Calculated properties

Within PW91, B1 lead selenide is found to have a theoretical VBM–CBM gap of 0.39 eV. As measured, PbSe (Fm-3m) has a band gap of 0.26 eV (halite, 298 K).
Within HSE06@PBE, strontium aluminum tantalate (P4/mcc) is found to have a theoretical VBM–CBM gap of 4.62 eV.
InGaAl6P6As2 (Cm) was studied in HSE06@PBE, where its theoretical VBM–CBM gap equals 2.09 eV.
BO₂N (Pmm2) was studied in HSE06@PBE, where its theoretical VBM–CBM gap equals 2.45 eV.
Within PBE0@PBE, ZrMo2O8 (P-3m1) is found to have a theoretical VBM–CBM gap of 5.63 eV.
The (10-10) facet of delafossite copper indium oxide (3.8 Å film) was studied in DFT-PBEsol, where its theoretical VBM–CBM gap equals 0.00 eV.
Within DFT-PBEsol, the (11-20) facet of NaCrSe₂ (R-3m) (3.7 Å film) is found to have a theoretical VBM–CBM gap of 0.00 eV.
Within HSE06@PBE, the (11-20) facet of hexagonal cesium magnesium chloride (7.5 Å film) is found to have a theoretical VBM–CBM gap of 6.02 eV. In experiments on bulk CsMgCl3 (P63/mmc), the band gap is 8.5 eV.
The (11-20) facet of Al₂AsSb (R3m) (6.3 Å film) was studied in HSE06@PBE, where its theoretical VBM–CBM gap equals 0.66 eV.
Within DFT-HSE06, the (11-20) surface of SnGe4Si (P3m1) (8.3 Å film, hydrogen-capped) is found to have a theoretical VBM–CBM gap of 1.53 eV.
Within HSE06@PBE, the (11-20) surface of wurtzite GaSb (P63mc) (6.5 Å film) is found to have a theoretical VBM–CBM gap of 0.96 eV. Experimentally, GaSb (P63mc) has a band gap of 0.84 eV (nanostructure, monochromated valence EELS onset).
The (010) surface of BeZn2S2Se (Imm2) (16.7 Å film) was studied in DFT-r2SCAN, where its theoretical VBM–CBM gap equals 3.18 eV.
The (100) surface of TiVCo2Si2 (Pmn21) (3.6 Å film) was studied in DFT (LDA), where its theoretical VBM–CBM gap equals 0.00 eV.
Within HSE06@PBE, wurtzite cadmium sulfide is found to have a theoretical VBM–CBM gap of 1.97 eV. As measured, it has a band gap of 2.42 eV.
zinc-blende ZnS (F-43m) was studied in B3LYP, where its theoretical VBM–CBM gap equals 3.85 eV. As measured, it has a band gap of 3.67 eV (sphalerite).
Within rVV10, a freestanding sheet of 3R-tungsten disulfide (2 layers) is found to have a theoretical VBM–CBM gap of 1.33 eV. In the lab, WS2 (R3m) shows an optical gap of 2.12 eV (nanostructure, 1 layer, 12 K, reflection contrast).